DFT results

Within GGA-PBEsol, monoclinic Cu₄Mg₂TiSnS₂Te₆ (space group Cm) is found to have a reciprocal of the direction-averaged inverse hole effective mass of 0.271 mₑ and an enthalpy of mixing ΔH_mix from the Cm end members Cu₂MgSnSTe₃ and Cu₂MgTiSTe₃ of 2.565 meV per atom.
Within HSE06, a (11-20)-oriented trigonal Cr₂SbTe₆ surface (space group P-31m) (t_film = 3.5 Å) (remark: not the ground state) is found to have a magnetic moment per atom of 0.8 μB per atom.
Substitutional bromine on the chlorine site in trigonal Y₂H₂ClI₃ (space group P3m1) (1-in-4 replacement) was studied in SCAN+rVV10, where its substitutional energy equals 0.4 eV.
The (100) surface of MnAu2Ag (space group I-4m2) (8.0 Å film) was studied in r²SCAN, where its largest on-site spin moment equals 4.551 Bohr magnetons.
a (001)-oriented monoclinic Ba₂In₂O₅ surface (space group C2/m) (t_film = 5.9 Å) was studied in r2SCAN+D3(BJ)-ATM, where its E_surf equals 1.3 J m-2.
Within BEEF-vdW, a (110)-oriented tetragonal IrNi₄Zn₅ surface (space group P4/mmm) (t_film = 4.1 Å) (remark: doubtful: it includes the strain energy of another functional's geometry) is found to have an E_surf of 1.3 J m-2.
Within GGA-PBEsol, a (11-20)-oriented rhombohedral BaMgPdAl surface (space group R3m) (t_film = 11.2 Å) is found to have a vacuum work function of 3.1 eV.
In the lab, CsBiS2 (P21/c) shows a band gap of 1.43 eV (β, CsSbS2 type). Within HSE06, β-CsBiS₂ is found to have a calculated largest gap near EF of 2.261 eV and a calculated energy gap between occupied and unoccupied states of 2.261 eV.
a (110)-oriented monoclinic Ba₂Sr₆Ca surface (space group C2/m) (t_film = 10.8 Å) was studied in HSEsol, where its vacuum work function equals 2.4 eV.
a (010)-oriented monoclinic CdGePAs surface (space group Cc) (t_film = 8.2 Å) was studied in SevenNet-0 (machine-learned potential), where its E_surf equals 0.5 J m-2.
Within LDA, PdSi3P4 (space group I-42m) is found to have a calculated largest gap near EF of 0.277 eV and a calculated energy gap between occupied and unoccupied states of 0.277 eV.
Within HSE06, the (100) surface of Li3UO4 (space group I4/mmm) (8.9 Å film) (remark: doubtful: the result may owe much to the strain of another method's geometry) is found to have an ionization potential of 3.4 eV.
Experiment gives undoped YVO3 (orthorhombic perovskite, G-type spin and C-type orbital order, Pnma) a band gap of 1.5 eV (single crystal, 10 K, reflectivity with Kramers-Kronig analysis). Substitutional hydrogen on the oxygen site (4-fold site) in orthorhombic YVO₃ (space group Pnma) (1-in-24 replacement) was studied in HSE06 (remark: doubtful), where its calculated largest gap near EF equals 0.982 eV.
monoclinic CuAg₃Sb₄ (space group Cm) was studied in PET-OMat-S (machine-learned potential), where its E_f equals 0.1 eV atom⁻¹.
Measurements on CdSe (wurtzite, P63mc) find an ionisation energy of 6.62 eV ((110) face, photothreshold). The (110) surface of CdSe (space group P42/mnm) (7.9 Å film) was studied in HSE06, where its ionization potential equals 6.5 eV.
Within r²SCAN, substitutional magnesium on the zinc site (site 3 of 6) in monoclinic ZnSe (space group Cm) (1-in-18 replacement) is found to have a cell length a of 6.956 Å, a b lattice parameter of 4.016 Å, a unit-cell parameter c of 19.84 Å, an average distance from the dopant site to its 4 nearest neighbors of 2.545 Å and a volume change per atom of 0.842 %.
Substitutional zirconium on the tantalum site in Ta₂AlC MAX phase (doped with 2.78% zirconium) was studied in r²SCAN, where its average DOS within approximately ±0.4 eV of the Fermi level equals 0.288 states/eV per atom.
Bi4As4Se8Te3S (space group Pm) was studied in rev-vdW-DF2, where its mean bond length at the Te site for 6-fold coordination equals 3.107 Å and its mean bond length at the S site for 6-fold coordination equals 2.974 Å.
monoclinic HfLiAu₃Hg (space group Cm) was studied in MACE-MPA-0 (machine-learned potential), where its Debye temperature from elastic wave velocities equals 158.8 K.
Within r²SCAN, a (11-20)-oriented hexagonal Hf₄AlC₂Te surface (space group P-6m2) (t_film = 8.4 Å) is found to have a mean nearest-neighbour distance of 2.352 Å, a film thickness (nucleus to nucleus) of 8.391 Å and a shortest interatomic distance d_min of 2.165 Å.
Pt substituting for Al in ZnAl2O4 spinel (space group Fd-3m) (1 in 8) was studied in r2SCAN+rVV10, where its net spin magnetisation per cell equals 1 Bohr magnetons and its largest on-site spin moment equals 0.543 Bohr magnetons.
a (100)-oriented tetragonal BaAu₂AgGa surface (space group I-4m2) (t_film = 6.7 Å) was studied in r2SCAN+SOC (remark: doubtful: it includes the strain energy of another functional's geometry), where its E_surf equals 0.8 J m-2.
trigonal InGa₅N₅Sb (space group P3m1) was studied in GGA-PBEsol, where its average DOS within approximately ±0.4 eV of the Fermi level equals 0.105 states/eV per atom.
Within PET-OMat-S (machine-learned potential), tetragonal Sc₂FeIn (space group P4/mmm) is found to have a Voigt–Reuss–Hill shear modulus of 43.64 GPa, a VRH Young's modulus of 111.2 GPa, an elastic stiffness coefficient c11 of 153.9 GPa, an elastic stiffness coefficient c12 of 41.09 GPa, an elastic stiffness coefficient c13 of 60.77 GPa and an elastic stiffness coefficient c33 of 110.8 GPa.